Calculated properties

When AlNiO<sub>8</sub>W<sub>2</sub> (P1) is calculated with r2SCAN+U, the mean atomic volume is 10.3 A^3/atom.
We ran r2SCAN+rVV10 on CdFO<sub>2</sub>Sb (P2<sub>1</sub>/c) and found that its mean atomic volume is 17.6 A^3/atom.
We ran r2SCAN+rVV10 on Mn<sub>2</sub>Se<sub>6</sub>Ta (C2/m) and found that its mean atomic volume is 22.0 A^3/atom.
We ran r²SCAN on C<sub>4</sub>FeY<sub>2</sub> (Ibam) and found that its mean atomic volume is 12.9 A^3/atom.
When Fe2Co5Ni5 (P4/mmm) is calculated with r²SCAN, the mean atomic volume is 10.8 A^3/atom.
When Ca<sub>2</sub>HfO<sub>4</sub> (Pbca) is calculated with r²SCAN, the mean atomic volume is 13.8 A^3/atom.
When Mg<sub>4</sub>Pd<sub>2</sub>Sr (P4<sub>2</sub>/mnm) is calculated with r²SCAN, the mean atomic volume is 21.9 A^3/atom.
We ran r²SCAN on antiperovskite CuFe<sub>3</sub>N and found that its mean atomic volume is 10.9 A^3/atom.
We ran r²SCAN on CuF<sub>40</sub>In<sub>8</sub>Mg<sub>7</sub> (P-1) and found that its mean atomic volume is 13.1 A^3/atom.
When NbSiTi<sub>2</sub> (P4<sub>2</sub>/n) is calculated with r²SCAN, the mean atomic volume is 16.4 A^3/atom.
We ran r²SCAN on Sr2PdIn3 (Cm) and found that its mean atomic volume is 27.7 A^3/atom.
When TiVN2 (P4/mmm) is calculated with r²SCAN, the mean atomic volume is 9.3 A^3/atom.
When ordered Hf<sub>0.75</sub>Ti<sub>0.25</sub>O<sub>2</sub> (P-1) is calculated with r²SCAN, the mean atomic volume is 11.1 A^3/atom.
When Ag<sub>16</sub>Cu<sub>7</sub>NaP<sub>8</sub>S<sub>32</sub> (I-4) is calculated with r2SCANh, the mean atomic volume is 20.3 A^3/atom.
When O<sub>4</sub>Y<sub>2</sub>Zn (C2/m) is calculated with r²SCAN, the mean atomic volume is 14.1 A^3/atom.
When AuSr<sub>4</sub>Zn<sub>3</sub> (Pmm2) is calculated with r²SCAN, the mean atomic volume is 30.9 A^3/atom.
When Ge<sub>16</sub>O<sub>48</sub>RuSr<sub>15</sub> (I4mm) is calculated with r²SCAN, the mean atomic volume is 11.0 A^3/atom.
We ran HSE on Cs2NaLaH6 (Fm-3m) and found that its mean atomic volume is 21.8 A^3/atom.
We ran r2SCAN+rVV10 on AlGaSe<sub>4</sub>Sr (P4/nbm) and found that its mean atomic volume is 26.5 A^3/atom.
When ZrNbN (P4/nmm) is calculated with r²SCAN, the mean atomic volume is 14.5 A^3/atom.
When BeN<sub>24</sub>Ta<sub>8</sub>Zn<sub>15</sub> (P1) is calculated with r2SCANh, the mean atomic volume is 12.4 A^3/atom.
We ran r2SCAN+rVV10 on Cr<sub>2</sub>NbO<sub>8</sub> (C2/m) and found that its mean atomic volume is 13.6 A^3/atom.
When Cu<sub>2</sub>DyGa<sub>2</sub> (I4/mmm) is calculated with r²SCAN, the mean atomic volume is 16.8 A^3/atom.
We ran HSE06+D3 on CaGeI<sub>4</sub> (C2/m) and found that its mean atomic volume is 36.0 A^3/atom.
We ran HSE on Mg7PtV8O16 (P-1) and found that its mean atomic volume is 9.8 A^3/atom.
When Bi<sub>2</sub>O<sub>5</sub>Te (Aem2) is calculated with r2SCAN+rVV10, the mean atomic volume is 16.3 A^3/atom. In the lab, it shows a volume of 16.48 Å³/atom (diffraction).
When Bi3InS6 (P21/m) is calculated with r²SCAN, the mean atomic volume is 26.8 A^3/atom.
When Li<sub>2</sub>SnSrTe<sub>4</sub> (I-42m) is calculated with r2SCANh, the mean atomic volume is 32.2 A^3/atom.
We ran r2SCANh on Al<sub>7</sub>InO<sub>44</sub>Te<sub>16</sub> (P1) and found that its mean atomic volume is 14.6 A^3/atom.
We ran r2SCANh on As<sub>2</sub>NiRb<sub>2</sub> (Cmcm) and found that its mean atomic volume is 29.0 A^3/atom.
When S<sub>12</sub>Ta<sub>7</sub> (Pnnm) is calculated with r2SCAN+rVV10, the mean atomic volume is 18.5 A^3/atom.
We ran r2SCAN+rVV10 on K<sub>2</sub>Sb<sub>2</sub>Se<sub>6</sub>Sn (P-3) and found that its mean atomic volume is 30.3 A^3/atom.